Ra$_{2}$HfO$_{4}$ in I4/mmm, no. 139 by DFT (r2SCAN) => net magnetic moment μ 0.00 μB per atom
alpha-bismuth(I) bromide in C2/m, no. 12 by r²SCAN+D4 => theoretical density 6.77 g/cm^3, signed distance to the hull of all other phases (positive above) 13 meV/atom
Al$_{5}$Hf$_{3}$O$_{9}$N$_{3}$ in I2$_{1}$3, no. 199 by hybrid DFT (HSE06) => heat of formation -2.70 eV/atom
(H$_{3}$O)CoCl$_{3}$ in R3c, no. 161 by DFT (r2SCAN) => volume 13.9 Å^3/atom
SrCu$_{3}$Mn$_{4}$O$_{12}$ in Im-3, no. 204 by a Pourbaix diagram (r²SCAN, with tabulated energies of ions and oxides) => maximum fraction of atoms other than O and H dissolved or released as gas at pH 14 between 0.6 and 1.5 V 100 %, PBR based on oxygen-containing solid products at the largest decomposition driving force (pH 14, 0.6 to 1.5 V) 0.0, maximum aqueous decomposition free energy ΔG$_{pbx}$ between 0.6 and 1.5 V at pH 14 0.14 eV/atom
Rb$_{2}$SbCl$_{6}$ in P4/mmm, no. 123 by HSEsol => net magnetic moment μ 0.00 μB per atom
EuTa2O6 in P4/mmm by DFT (PBE) => net magnetic moment μ 0.00 μB per atom
NiAlSi in I4/mmm, no. 139, no spin by DFT (r2SCAN) => volume 13.8 Å^3/atom
Li$_{2}$MgZnAs$_{2}$ in I-42d, no. 122 by DFT (r2SCAN) => theoretical density 3.82 g/cm^3, signed distance to the hull of all other phases (positive above) 14 meV/atom, cohesion energy 2.76 eV/atom
Cd$_{2}$SiS$_{4}$ in I-4, no. 82 by DFT (r2SCAN) => theoretical density 3.89 g/cm^3, cohesion energy 3.44 eV/atom
Ca2MgTeO6 in C2/m by DFT (r2SCAN) => net magnetic moment μ 0.00 μB per atom
Co$_{8}$Ni$_{3}$Cu$_{3}$ in R-3m, no. 166 by DFT (r2SCAN) => volume 10.8 Å^3/atom